Crystal & Symmetry & Case & Method & Remark & Result & expt. \\
\hline
V3Ca2O8 & C2/m & - & PBE+U & - & formation energy -2.87 eV/atom & - \\
PX-phase TiPbO3 & - & +2% uniaxial strain along [001] & DFT (r2SCAN) & - & calculated band gap 2.65 eV & - \\
Si2GeO6 & C2 & -1% biaxial strain in the (001) plane & vdW-DF2 & - & energy relative to the unstrained cell 0.793 meV/atom; mean in-plane stress, positive in tension -0.974 GPa & - \\
MoC & P6_3/mmc & - & optB88-vdW & - & volume 12.2 Å³/atom & - \\
tausonite (TiSrO3) & - & at 3 GPa & DFT (PBE) & - & lattice constant a 3.919 Å; density 5.062 g/cm³; mean distance to the nearest neighbour 2.122 Å; mean distance from the Ti site to its 6 nearest neighbours 1.959 Å & TiSrO3 (Pm-3m) at ambient pressure: density = 5.13 g/cm³ (specific gravity); TiSrO3 (cubic, Pm-3m) at ambient pressure: a = 3.9 Å \\
α-Li3N & - & - & DFT-LDA & - & lowest optical phonon at the zone centre (negative if imaginary) -72.52 cm⁻¹ & - \\
GeSb2Se4 & - & 2D form, +4.8% biaxial strain in its plane & DFT-LDA & doubtful & work function 6.12 eV & - \\
orthorhombic TaLaO4 & - & - & DFT-LDA & - & volume 13.1 Å³/atom & volume = 13.70 Å³/atom (diffraction) \\
Sn2Zr2CGe3 & R3m & - & DFT (r2SCAN) & - & density 5.434 g/cm³; mean distance to the nearest neighbour 2.472 Å; lattice constant a 4.056 Å; lattice constant c 41.82 Å; mean distance from the Zr site to its 4 nearest neighbours 2.538 Å & - \\
sudburyite (PdSb) & - & - & SevenNet-0 (machine-learned potential) & - & volume 21.1 Å³/atom & volume = 20.10 Å³/atom (diffraction) \\
Ga2Ca & P6_3/mmc & at 2 GPa & DFT (r2SCAN) & - & calculated band gap 0.00 eV & - \\
Fe4Ni3 & Immm & -2.4% biaxial strain in the (001) plane & DFT (PBEsol) & - & lattice constant a 2.418 Å; lattice constant b 3.414 Å; lattice constant c 17.84 Å; density 9.010 g/cm³; mean distance to the nearest neighbour 2.418 Å; shortest distance from Ni to its first shell of neighbours 2.418 Å & - \\
Al4AsSb3 & P-43m & - & DFT (PBEsol) & - & bulk modulus 57 GPa & - \\
ReMo2S3Se3 & - & 2D form, +2% biaxial strain in its plane & DFT (PBE) & doubtful & work function 4.09 eV & - \\
Zn2AuPdGe2 & R3m & - & PET-OMat-S (machine-learned potential) & - & lowest optical phonon at the zone centre (negative if imaginary) 32.69 cm⁻¹ & - \\
MnFe5 & P-3m1 & - & DFT (PBE) & - & density 8.715 g/cm³; mean distance to the nearest neighbour 2.457 Å; lattice constant a 2.464 Å; lattice constant c 12.11 Å; mean distance from the Mn site to its 12 nearest neighbours 2.462 Å & - \\
GaAlSc4N6 & C2/m & +2.4% biaxial strain in the (001) plane & DFT (PBEsol) & - & volume 10.9 Å³/atom & - \\
tetragonal rutile SnO2 & - & +1.6% uniaxial strain along [001], other dimensions held & optB88-vdW & without LO-TO splitting & highest zone-center phonon frequency 684 cm-1 & unstrained SnO2 (rutile (cassiterite), P42/mnm): highest zone-centre phonon = 773 cm⁻¹ (Raman) \\
wurtzite ZnO & P63mc & -1% uniaxial strain along [1-100] & PW91 & without LO-TO splitting & highest zone-center phonon frequency 543 cm-1 & unstrained ZnO (P63mc): highest zone-centre phonon = 551.7 cm⁻¹ (single crystal, 10 K, inelastic neutron scattering) \\
Al3YO6 & R-3 & - & DFT (PBEsol) & - & mean electron effective mass 0.56 m_e & - \\
NbZrSr2O6 & I4/m & +2.4% biaxial strain in the (100) plane & DFT (PBEsol) & - & density of states within about 0.2 eV of the Fermi level 0.253 states/eV per atom & - \\
Sc2In3Al2N7 & R3m & +1% uniaxial strain along [0001] & DFT (r2SCAN) & - & hole mass (harmonic mean over directions) 0.606 m_e; energy relative to the unstrained cell 1.309 meV/atom; uniaxial stress, positive in tension 4.107 GPa & - \\
Fe2LaBaO6 & Fm-3m & no spin & DFT-LDA & - & density of states within about 0.2 eV of the Fermi level 1.546 states/eV per atom & - \\
Zn3CdSe4 & P3m1 & - & PBE+D3 & doubtful: it includes the strain energy of another functional's geometry & formation energy -0.66 eV/atom & - \\